Computed values

1. Ra₃BaCo₄O₁₂ (#25), pH: 14: a Pourbaix diagram (r2SCAN+U, with tabulated energies of ions and oxides) aqueous decomposition free energy ΔG_pbx at 1.6 V and pH 14 0.08 eV atom⁻¹, fraction of atoms, not counting oxygen and hydrogen, that pass into solution or the gas phase at pH 14 and a potential of 1.6 V 50 %, volume ratio of oxygen-containing solid products to the parent phase at pH 14 and 1.6 V 0.4